* CuTe2I (space group #1): HSE06+D3 formation energy -0.09 eV/atom
* CsGaO2 (space group #227): r2SCAN meta-GGA density 5.23 g/cm³
* Na2TlGaTe4 (space group #121): HSE06 hybrid DFT computed band gap 0.53 eV
* Ta6NbAl (space group #200): r2SCAN, from the Fermi surface mean plasma frequency 3.02 eV
* NaCaPt2P2 (space group P-6m2), wavelength: 633, thickness: 10: PBEsol, for the best-conducting or the mean polarisation energy of the lowest plasmon for the best-conducting or the mean polarisation 15.85 eV
* CsH2F3 (space group #5): r2SCAN meta-GGA electronic permittivity 1.87, lowest optical vibration at Γ 50 cm⁻¹, highest vibration at Γ, with the longitudinal shift 2691 cm⁻¹, mean frequency of the polar vibrations 87 cm⁻¹
* MgPt5Si (space group #123): r2SCAN meta-GGA phonon-limited resistivity at 300 K along the best direction in r2SCAN 13.13 μΩ cm, ratio of the highest to the lowest resistivity by direction in r2SCAN 1.07, phonon-limited resistivity at 77 K by Ziman's formula in r2SCAN 2.62 μΩ cm, rise of the phonon-limited resistivity with temperature at 300 K in r2SCAN 0.35 % per K, Drude lifetime of the electrons at 300 K in r2SCAN 12.0 fs, plasma energy in r2SCAN 5.45 eV
* LuZn (space group #221): DFT-LDA volume 19.3 Å³/atom; vs observed: volume = 21.27 Å³/atom (diffraction)
* SrN (space group C2/m): r2SCAN meta-GGA spin polarisation of the current, negative for the minority spin -1 %, lowest plasma frequency of any direction 0.30 eV, highest plasma frequency in r2SCAN 1.90 eV, resistivity times mean free path 68.2 10⁻¹⁶ Ω m², resistivity times mean free path, along the best axis 33.8 10⁻¹⁶ Ω m², resistivity times mean free path, along the worst axis 957.0 10⁻¹⁶ Ω m²
* ZrGeSb (space group #129): phonons alone in r2SCAN, at 300 K mean free path of electrons at 300 K in r2SCAN 8.9 nm
* PbCl4 (space group #15): r2SCAN+rVV10 depth of the polar well 0.0 meV per atom, barrier to reversing the polarisation 0.0 meV per atom
* Li3YBi2Se2S4 (space group #164): r2SCAN+D4 net magnetic moment 0.00 μB/atom